{"compound": "Ba2SnRuO6", "space_group": "Fm-3m, cubic", "method": "DFT (r2SCAN)", "magnetization M [Bohr magnetons per atom]": 0.2}
{"compound": "Ba3Ru2O7", "space_group": "I4/mmm, tetragonal", "method": "optB88-vdW", "magnetization M [Bohr magnetons per atom]": 0.3}
{"compound": "HfTiV2O8", "space_group": "Imm2, orthorhombic", "method": "r2SCAN+D3(BJ)-ATM", "magnetization M [Bohr magnetons per atom]": 0.2}
{"compound": "FeMnSSe", "space_group": "R3m, rhombohedral", "system": "(10-10)-plane biaxial strain: +2.4%", "method": "vdW-DF", "magnetization M [Bohr magnetons per atom]": 1.3}
{"compound": "RuCo", "space_group": "P3m1, trigonal", "method": "revPBE", "magnetization M [Bohr magnetons per atom]": 0.6}
{"compound": "FeZnTe2", "space_group": "R3m, rhombohedral", "method": "DFT (PBEsol)", "remark": "not the ground state", "magnetization M [Bohr magnetons per atom]": 0.8}
{"compound": "Nb4Cr2Zn7", "space_group": "R-3m, rhombohedral", "method": "DFT (PBE)", "magnetization M [Bohr magnetons per atom]": 0.0}
{"compound": "VS2", "system": "sheet, +3% uniaxial strain in its plane, at right angles to a shortest lattice vector, other dimensions held", "method": "DFT (PBEsol)", "magnetization M [Bohr magnetons per atom]": 0.3}
{"compound": "Sr3Mg3FeBi4", "space_group": "P63mc", "method": "DFT (PBE)", "magnetization M [Bohr magnetons per atom]": 0.2}
{"compound": "calcite-type FeCO3", "system": "under +2.25% shear between [1-100] and [0001]", "method": "DFT (PBEsol)", "magnetization M [Bohr magnetons per atom]": 0.8}
{"compound": "FeCoPt", "space_group": "Imm2", "system": "+2% uniaxial strain along [010]", "method": "DFT (PBEsol)", "magnetization M [Bohr magnetons per atom]": 1.6}
{"compound": "CaMn2PAs", "space_group": "I4mm, tetragonal", "method": "DFT (PBEsol)", "magnetization M [Bohr magnetons per atom]": 0.6}
{"compound": "MnS", "space_group": "P6_3/mmc, hexagonal", "system": "under 9 GPa", "method": "DFT (PBE)", "magnetization M [Bohr magnetons per atom]": 0.0}
{"compound": "V2RuFe", "space_group": "P4/mmm, tetragonal", "system": "(100)-plane biaxial strain: +0.8%", "method": "LAK", "remark": "doubtful", "magnetization M [Bohr magnetons per atom]": 0.2}
{"compound": "Ba2MnReSb4", "space_group": "I-4m2, tetragonal", "system": "uniaxially strained by +0.75% along [110]", "method": "DFT (PBE)", "magnetization M [Bohr magnetons per atom]": 0.3}
{"compound": "VCo2Si", "space_group": "Fm-3m", "method": "WC", "magnetization M [Bohr magnetons per atom]": 0.7}
{"compound": "BaSrMn2O6", "space_group": "P-6m2, hexagonal", "method": "DFT (r2SCAN)", "remark": "not the ground state", "magnetization M [Bohr magnetons per atom]": 0.6}
{"compound": "WTi3O8", "space_group": "C2/m, monoclinic", "system": "+2.25% (010) biaxial strain, out-of-plane dimension fixed", "method": "DFT (LDA)", "magnetization M [Bohr magnetons per atom]": 0.0}
{"compound": "VTiNbO6", "space_group": "Cm, monoclinic", "system": "(001)-plane biaxial strain: -3%", "method": "DFT (r2SCAN)", "magnetization M [Bohr magnetons per atom]": 0.2}
{"compound": "K3NaFeCl6", "space_group": "R-3m, rhombohedral", "method": "DFT (r2SCAN)", "magnetization M [Bohr magnetons per atom]": 0.4}
{"compound": "Mn3As2P10", "space_group": "P2_1/c, monoclinic", "method": "DFT (PBE)", "magnetization M [Bohr magnetons per atom]": 0.2}
{"compound": "HfCoNiSi2", "space_group": "I-4m2, tetragonal", "method": "DFT (LDA)", "magnetization M [Bohr magnetons per atom]": 0.0}
{"compound": "NaScFe2O4", "space_group": "P4/mmm, tetragonal", "method": "DFT (PBE)", "magnetization M [Bohr magnetons per atom]": 0.7}
{"compound": "Cr2O3", "space_group": "R-3c", "system": "+1.2% shear strain between [11-20] and [1-100]", "method": "RPBE", "magnetization M [Bohr magnetons per atom]": 0.0}
{"compound": "MgNi5O8", "space_group": "F-43m, cubic", "method": "PBE+U", "magnetization M [Bohr magnetons per atom]": 0.1}
{"compound": "Ni8CO", "space_group": "P4/mmm, tetragonal", "system": "uniaxially strained by +1% along [001]", "method": "DFT (PBEsol)", "magnetization M [Bohr magnetons per atom]": 0.2}
{"compound": "CuCoAl2", "space_group": "P4/mmm", "method": "DFT (PBEsol)", "magnetization M [Bohr magnetons per atom]": 0.1}
{"compound": "MnTe", "space_group": "Fm-3m, cubic", "method": "DFT (PBEsol)", "remark": "not the ground state", "magnetization M [Bohr magnetons per atom]": 2.1}
{"compound": "fcc Co", "measured": "saturation moment per atom = 1.7 μB (fcc, bulk phase value)", "method": "AM05", "magnetization M [Bohr magnetons per atom]": 1.6}
{"compound": "Y2MnFeO6", "space_group": "P4/mmm, tetragonal", "method": "DFT (PBE)", "magnetization M [Bohr magnetons per atom]": 0.6}
{"compound": "PbVO3", "space_group": "P4mm, tetragonal", "system": "magnetic ordering: ferromagnetic", "method": "DFT (LDA)", "magnetization M [Bohr magnetons per atom]": 0.2}
{"compound": "MnRuAs", "space_group": "P-62m", "system": "+3% biaxial strain in the (0001) plane", "measured": "unstrained MnRuAs (P-62m): net moment = 1.32 μB/atom (from the saturation magnetisation)", "method": "LAK", "magnetization M [Bohr magnetons per atom]": 1.6}